Simulation summary

compound; system; observed; method; theoretical max. energy gap near EF [eV]; theoretical energy of the lowest unoccupied state relative to the highest occupied state [eV]
ilmenite-type SnCaO3; Sn-site Hf (HfSn), site fraction 1/8; undoped SnCaO3 (R-3): band gap 4.4 eV (powder, optical absorption); HSE; 4.961; 4.961